Computed values

When PbAl in R-3m is calculated with PBE, the ρ_calc is 7.580 g cm⁻³, the ⟨d_NN⟩ is 3.264 Å, the unit cell dimension a is 3.359 Å, the unit cell dimension c is 15.75 Å and the avg. NN distance at the Pb site (12 neighbors) is 3.311 Å.

We ran Tersoff (force field) on orthorhombic SiGe₇ in Amm2, No. 38 (uniaxial [010] strain of -1%) (remark: without LO-TO splitting) and found that its highest-frequency Γ mode without LO–TO splitting is 421 cm-1.

When orthorhombic TaScB₂ in Pmn2₁, No. 31 (uniaxially strained by +1.5% along [010], zero transverse strain) is calculated with AM05, the DOS near E_F (about ±0.2 eV) is 0.512 states/eV per atom.

When monoclinic NbTaN in Cm, No. 8 is calculated with LAK, the calculated band-gap energy is 0.00 eV.

When triclinic Zn₄SiGe₃N₈ in P1, No. 1 is calculated with B3LYP, the calculated lowest direct band-gap energy E_dir is 3.557 eV.

When monoclinic V₂NbTiTa₂C₄ in Pm, No. 6 is calculated with MACE-MPA-0 (machine-learned potential), the atomic volume is 11.9 Å^3/atom.

When hexagonal WC (fixed WN cell) is calculated with PBEsol, the ⟨d_NN⟩ is 2.183 Å and the avg. NN distance at the C site (6 neighbors) is 2.183 Å.

We ran PBEsol on a freestanding sheet of Bi₃SbTe₆ and found that its calculated lowest direct band-gap energy E_dir is 1.110 eV.

We ran PBEsol on BaSrTi2O6 in P4/mmm (-1% uniaxial strain along [001]) and found that its E_strained − E_unstrained is 1.133 meV/atom and its axial stress under uniaxial loading (tensile positive) is -2.910 GPa.

We ran MACE-MPA-0 (machine-learned potential) on tetragonal MoSiAs in P4/nmm, No. 129 (remark: without LO-TO splitting) and found that its highest-frequency Γ mode without LO–TO splitting is 349 cm-1.

When hexagonal SiO₂ in P6₂22, No. 180 (uniaxial [0001] strain of -1.5%) is calculated with non-SCC DFTB (tight binding), the atomic volume is 13.0 Å^3/atom. As measured, unstrained SiO2 (P6222) has a volume of 13.23 Å³/atom (diffraction).

When rhombohedral Zn₁₇La₂ in R3̄m, No. 166 is calculated with PBE, the unit cell dimension a is 9.139 Å, the unit cell dimension c is 13.34 Å, the ρ_calc is 7.170 g cm⁻³ and the ⟨d_NN⟩ is 2.672 Å. As measured, Zn17La2 (R-3m) has a = 9.132, c = 13.334 Å (diffraction).